Calculated properties

Ga2B3P5 (space group Imm2) (-2.4% uniaxial strain along [001]) was studied in r2SCAN meta-GGA, where its hole mass (harmonic mean over directions) equals 0.272 m_e.
Within GGA-PBEsol, GaN (space group P-6m2, No. 187) is found to have a density of states within about 0.2 eV of the Fermi level of 0.264 states/eV per atom, a mean Fermi velocity of 5.011 10⁵ m/s and an energy relative to the wurtzite structure of 919.1 meV/atom.
Within WC, Fe4Co3Pt (space group Cmmm, No. 65) (+2% uniaxial deformation along [010]) is found to have a net magnetic moment of 2.1 μB/atom.
CuAu-ordered AlGaAs2 (space group P-4m2) (+0.5% uniaxial strain along [100]) was studied in r2SCAN meta-GGA, where its volume equals 23 Å³/atom.
cubic KTaO3 was studied in vdW-DF (remark: doubtful), where its hole mass (harmonic mean over directions) equals 1.556 m_e.
PtSiCSn (space group P3m1, No. 156) was studied in rev-vdW-DF2, where its density of states within about 0.2 eV of the Fermi level equals 0.426 states/eV per atom.
cubic perovskite PbSnO3 (space group Pm-3m) was studied in GGA-PBE (remark: without LO-TO splitting), where its highest zone-center phonon frequency equals 628 cm-1.
Within PBE0@PBE, a sheet of Sb2S3 is found to have a calculated smallest direct gap of 2.606 eV.
ZnSnO2 (space group Imma, No. 74) was studied in PBE+D3(BJ), where its hole mass (harmonic mean over directions) equals 0.940 m_e.
Experimentally, Sr2CrReO6 (Fm-3m) has a = 7.815 Å (powder, X-ray diffraction). Within GGA-PBEsol, Sr2CrReO6 (space group Fm-3m, No. 225) (remark: doubtful) is found to have a lattice constant a of 7.728 Å, a density of 7.333 g/cm³, a mean distance to the nearest neighbour of 2.078 Å, a shortest distance from Cr to its first shell of neighbours of 1.908 Å and a longest distance from Cr to its first shell of neighbours of 1.908 Å.
WMoO6 (space group Pm) (+2.4% biaxial strain in the (001) plane) was studied in rev-vdW-DF2, where its volume equals 13 Å³/atom.
beta-GaAlO3 (space group C2/m) (+3% uniaxial strain along [010]) was studied in GGA-PBEsol, where its hole mass (harmonic mean over directions) equals 5.545 m_e.
Measurements on FeAs (Pnma) find an ordered moment of 0.5 μB (MnP type, for Fe, double-helical spin order). MnP-type FeAs (space group Pnma, No. 62) was studied in GGA-PBE, where its largest spin moment on one atom equals 1.149 μB.
HfSi3O8 (space group Fmm2, No. 42) was studied in SevenNet-l3i5 (machine-learned potential), where its formation energy equals -2.9 eV/atom.
In experiments on FeCo2In (Fm-3m) at ambient pressure, the volume is 11.67 Å³/atom (diffraction). Within GGA-PBEsol, L21 FeCo2In (under 9 GPa pressure) is found to have a volume of 12 Å³/atom.
SnSbF (space group P-6m2) (at 8 GPa) was studied in PBE+D3(BJ), where its volume equals 19 Å³/atom.
BaSrZr2O6 (space group P4/mmm, No. 123) (under biaxial strain of -1.5% in the (001) plane) was studied in GGA-PBEsol (remark: doubtful), where its hole mass (harmonic mean over directions) equals 1.218 m_e.
NiAs-type PtSn (space group P63/mmc, No. 194) was studied in PW91, where its lowest optical phonon at the zone centre (negative if imaginary) equals 72.82 cm⁻¹.
As measured, unstrained GeO2 (rutile, P42/mnm) has a band gap of 4.68 eV (10 K, optical absorption). α-cristobalite GeO2 (under biaxial strain of -1.6% in the (001) plane) was studied in DFT-LDA, where its calculated band gap equals 3.0 eV.
Ni3PdIn2 (space group I4mm, No. 107) was studied in SevenNet-0 (machine-learned potential), where its elastic constant C44 equals 5.77 GPa and its Poisson's ratio (Hill average) equals 0.433.
A sheet of ReNbS2Te2 (strained +3.6% along both in-plane axes) was studied in HSE06 hybrid DFT (remark: doubtful), where its electron affinity equals 3.9 eV.
Within SevenNet-l3i5+D3(BJ) (machine-learned potential), SnGeSi2O8 (space group Pm) (+1.5% biaxial strain in the (001) plane, other dimensions held) is found to have an energy relative to the unstrained cell of 7.309 meV/atom and a mean in-plane stress, positive in tension of 8.136 GPa.
HfMo2N3 (space group P-6m2, No. 187) was studied in r2SCAN meta-GGA, where its density of states within about 0.4 eV of the Fermi level equals 0.397 states/eV per atom.
Within GGA-PBE, cubic BaMoO3 is found to have a volume of 13 Å³/atom.